First-principles data

La2MgY(100) [C2/m, monoclinic], 7.8 Å thick
functional: DFT (PBEsol)
computed band gap: 0.0 eV

BaCuFS, (100) surface slab, about 8 Å thick, with chlorine in place of the outermost fluorine
functional: DFT (r2SCAN)
computed band gap: 1.8 eV

Au2Y(001) [I4/mmm, tetragonal], 4.5 Å thick
functional: HSEsol
computed band gap: 0.0 eV

InMg2SnSr(100) [I4mm, tetragonal], 11.7 Å thick
functional: HISS
computed band gap: 0.0 eV

MgGaAs [C2], (100) surface, 14.8 Å film
functional: r2SCAN+rVV10
computed band gap: 0.3 eV

MgRh2Si [Fm-3m, cubic]
functional: PBEsol+DMFT
computed band gap: 0.0 eV

O4RuY(001) [P2_1/c, monoclinic], 3.6 Å thick
functional: hybrid DFT (HSE06)
computed band gap: 0.0 eV

AgAl2CuTe4(100) [I-42m, tetragonal], 9.1 Å thick
functional: HSEsol
computed band gap: 1.4 eV

AlCo2Ni(100) [I-4m2, tetragonal], 3.6 Å thick
functional: DFT (LDA)
computed band gap: 0.0 eV

Cu3Ga2Sc(10-10) [P6_3/mmc, hexagonal], 3.6 Å thick
functional: HISS
computed band gap: 0.0 eV

perovskite-type BCeRh3
functional: DFT (PBEsol)
computed band gap: 0.0 eV
expt.: band gap 0 eV (a metal, no gap)

AgInMg2Se4(010) [Cm, monoclinic], 10.6 Å thick
functional: HISS
computed band gap: 2.3 eV